First-principles data

Crystal; Symmetry; Theory; Remark; Result; observed
orthorhombic ZnHfRuO₆ (zinc hafnium ruthenium oxide); Pnc2; r2SCAN meta-GGA; the magnetic order is undecided; "maximum atomic magnetic moment μ_max 1.26 μ_B; μ_0M_s 0.23 T; magnitude of the spin polarisation P at the Fermi energy 100 %; energy of the lowest non-ferromagnetic order relative to the ferromagnetic state 4 meV per magnetic atom"; -
wurtzite CoO; -; r2SCAN+U; -; "maximum atomic magnetic moment μ_max 2.46 μ_B; μ_0M_s 0.00 T; energy of the lowest non-ferromagnetic order relative to the ferromagnetic state -55.8 meV per magnetic atom"; CoO (Fm-3m): ordered moment = 3.8 μB (for Co, bulk)
trigonal Na₆CaTi₇Te₁₄ (sodium calcium titanium telluride); P3̄; r2SCAN meta-GGA; the magnetic order is undecided; "maximum atomic magnetic moment μ_max 1.04 μ_B; μ_0M_s 0.12 T"; -
hexagonal Mn₅Si₃; -; r2SCAN meta-GGA; -; "maximum atomic magnetic moment μ_max 3.25 μ_B; μ_0M_s 1.62 T; magnitude of the spin polarisation P at the Fermi energy 8 %; energy of the lowest non-ferromagnetic order relative to the ferromagnetic state 88 meV per magnetic atom"; ordered moment = 2.3 μB (for Mn, the largest of the sites' moments)
LaHfCoSi; Pmm2; r2SCAN meta-GGA; -; "maximum atomic magnetic moment μ_max 1.43 μ_B; μ_0M_s 0.16 T; magnitude of the spin polarisation P at the Fermi energy 17 %"; -
monoclinic Y₂MgRuO₆ (yttrium magnesium ruthenium oxide); P2₁/m; r2SCAN meta-GGA; the magnetic order is undecided; "maximum atomic magnetic moment μ_max 1.17 μ_B; μ_0M_s 0.00 T; energy of the lowest non-ferromagnetic order relative to the ferromagnetic state -0.5 meV per magnetic atom"; -
monoclinic NbMoO₂ (niobium molybdenum oxide); Pm; r2SCAN meta-GGA; the magnetic order is undecided; "maximum atomic magnetic moment μ_max 0.50 μ_B; μ_0M_s 0.15 T; magnitude of the spin polarisation P at the Fermi energy 28 %; energy of the lowest non-ferromagnetic order relative to the ferromagnetic state 0.0 meV per magnetic atom"; -
rhombohedral ZnNiO₂ (zinc nickel oxide); R3̄m; r2SCAN+U; -; "maximum atomic magnetic moment μ_max 1.69 μ_B; μ_0M_s 0.00 T; energy of the lowest non-ferromagnetic order relative to the ferromagnetic state -6 meV per magnetic atom"; -
triclinic RuV₂O₅ (ruthenium vanadium oxide); P1; r2SCAN+U; -; "maximum atomic magnetic moment μ_max 1.44 μ_B; μ_0M_s 0.28 T; magnitude of the spin polarisation P at the Fermi energy 100 %; energy of the lowest non-ferromagnetic order relative to the ferromagnetic state -10 meV per magnetic atom"; -
monoclinic TaRe₃Co₈B₄ (tantalum rhenium cobalt boride); Pm; r2SCAN meta-GGA; -; "maximum atomic magnetic moment μ_max 0.96 μ_B; μ_0M_s 0.00 T; magnitude of the spin polarisation P at the Fermi energy 0.00 %; energy of the lowest non-ferromagnetic order relative to the ferromagnetic state -12 meV per magnetic atom"; -
CuZr2O5; I4/m; r2SCAN meta-GGA; -; "maximum atomic magnetic moment μ_max 0.60 μ_B; μ_0M_s 0.00 T; energy of the lowest non-ferromagnetic order relative to the ferromagnetic state -14 meV per magnetic atom"; -
Mn4AlF15; C2/c; r2SCAN+U; -; "maximum atomic magnetic moment μ_max 3.29 μ_B; μ_0M_s 0.77 T; energy of the lowest non-ferromagnetic order relative to the ferromagnetic state 5 meV per magnetic atom"; -
Ni2Pd3; R-3m; r2SCAN meta-GGA; -; "maximum atomic magnetic moment μ_max 1.11 μ_B; μ_0M_s 0.00 T; magnitude of the spin polarisation P at the Fermi energy 0.00 %; energy of the lowest non-ferromagnetic order relative to the ferromagnetic state -6.8 meV per magnetic atom"; -
monoclinic Mn₃AlAs₃ (manganese aluminum arsenide); Cm; r2SCAN+rVV10; -; "maximum atomic magnetic moment μ_max 4.10 μ_B; μ_0M_s 0.00 T; magnitude of the spin polarisation P at the Fermi energy 0.00 %; energy of the lowest non-ferromagnetic order relative to the ferromagnetic state -106 meV per magnetic atom"; -
orthorhombic LiMnPO₄; Pnma; r2SCAN+U; -; "maximum atomic magnetic moment μ_max 4.24 μ_B; μ_0M_s 0.00 T; energy of the lowest non-ferromagnetic order relative to the ferromagnetic state -13 meV per magnetic atom"; ordered moment = 4.29 μB (for Mn)
Mn3FeB16; P2/m; r2SCAN meta-GGA; -; "maximum atomic magnetic moment μ_max 0.70 μ_B; μ_0M_s 0.05 T; magnitude of the spin polarisation P at the Fermi energy 18 %; energy of the lowest non-ferromagnetic order relative to the ferromagnetic state -13 meV per magnetic atom"; -
thiospinel CoRh2S4; Fd-3m; r2SCAN meta-GGA; -; "maximum atomic magnetic moment μ_max 2.13 μ_B; μ_0M_s 0.00 T; energy of the lowest non-ferromagnetic order relative to the ferromagnetic state -98 meV per magnetic atom"; -
orthorhombic Cu₅O₄ (copper oxide); Pmmm; r2SCAN+U; -; "maximum atomic magnetic moment μ_max 0.63 μ_B; μ_0M_s 0.00 T; energy of the lowest non-ferromagnetic order relative to the ferromagnetic state -26 meV per magnetic atom"; -
monoclinic Ni₃Pd₅Te (nickel palladium telluride); C2/m; r2SCAN meta-GGA; the magnetic order is undecided; "maximum atomic magnetic moment μ_max 0.87 μ_B; μ_0M_s 0.24 T; magnitude of the spin polarisation P at the Fermi energy 32 %; energy of the lowest non-ferromagnetic order relative to the ferromagnetic state 0.1 meV per magnetic atom"; -
orthorhombic LuFe₄Si₂ (lutetium iron silicide); Pnnm; r2SCAN meta-GGA; the magnetic order is undecided; "maximum atomic magnetic moment μ_max 2.48 μ_B; μ_0M_s 0.00 T; magnitude of the spin polarisation P at the Fermi energy 0.00 %; energy of the lowest non-ferromagnetic order relative to the ferromagnetic state -2 meV per magnetic atom"; -
orthorhombic VCrMn₄Co₆B₆; Amm2; r2SCAN meta-GGA; -; "maximum atomic magnetic moment μ_max 2.98 μ_B; μ_0M_s 1.40 T; magnitude of the spin polarisation P at the Fermi energy 49 %; energy of the lowest non-ferromagnetic order relative to the ferromagnetic state 44 meV per magnetic atom"; -
orthorhombic Fe₃S₂Cl₅; Imm2; r2SCAN+U+rVV10; -; "maximum atomic magnetic moment μ_max 3.79 μ_B; μ_0M_s 0.00 T; energy of the lowest non-ferromagnetic order relative to the ferromagnetic state -226 meV per magnetic atom"; -
trigonal Ni₂Pt₇ intermetallic; P3̄1m; r2SCAN meta-GGA; -; "maximum atomic magnetic moment μ_max 1.25 μ_B; μ_0M_s 0.00 T; magnitude of the spin polarisation P at the Fermi energy 0.00 %; energy of the lowest non-ferromagnetic order relative to the ferromagnetic state -21 meV per magnetic atom"; -
triclinic VBSeS₃; P1̄; r2SCAN+rVV10; the magnetic order is undecided; "maximum atomic magnetic moment μ_max 1.34 μ_B; μ_0M_s 0.16 T; magnitude of the spin polarisation P at the Fermi energy 69 %; energy of the lowest non-ferromagnetic order relative to the ferromagnetic state 0.0 meV per magnetic atom"; -